Simulation summary

Co3SCl4 (No. 24)
functional: r²SCAN+U
E_form: -0.88 eV/atom

Ag3TlO3 (No. 167)
functional: r2SCAN meta-GGA
E_form: -0.34 eV/atom

bismuth tellurium bromide (BiTeBr) (No. 186)
functional: r²SCAN+D4
E_form: -0.55 eV/atom
experimental value: BiTeBr (P3m1): formation enthalpy = -127.2 kJ/mol (298 K, from decomposition vapour pressure data)

sodium metaniobate (NaNbO3) (No. 26)
functional: r2SCAN meta-GGA
E_form: -2.74 eV/atom
experimental value: NaNbO3 (Pbcm): formation enthalpy = -1315.9 kJ/mol (298 K)

AuHgF4 (No. 2)
functional: r2SCAN meta-GGA
E_form: -1.28 eV/atom

MnMoN2 (P63/mmc)
functional: r2SCAN meta-GGA
E_form: -0.65 eV/atom

ScCuS2 (No. 62)
functional: r2SCAN meta-GGA
E_form: -1.48 eV/atom

W2NiLi2O8 (No. 2)
functional: r2SCAN meta-GGA
E_form: -2.23 eV/atom

Hf2WRe3 (P63/mmc)
functional: DFT (PBE)
E_form: -0.33 eV/atom

MoTi (No. 221)
functional: r²SCAN+rVV10
E_form: 0.00 eV/atom

CrNa5Cl8 (No. 65)
functional: r²SCAN+U+rVV10
E_form: -1.89 eV/atom

NiAsO4 (P3121)
functional: r²SCAN+U
E_form: -1.08 eV/atom

NaGaH3 (C2/m)
functional: r2SCAN meta-GGA
E_form: -0.18 eV/atom

MoLiF4 (No. 13)
functional: DFT (PBE)
E_form: -2.50 eV/atom

TaNiSr3O7 (No. 63)
functional: r²SCAN+U
E_form: -2.86 eV/atom

ZnNi2MgSb2 (No. 122)
functional: r2SCAN meta-GGA
E_form: -0.34 eV/atom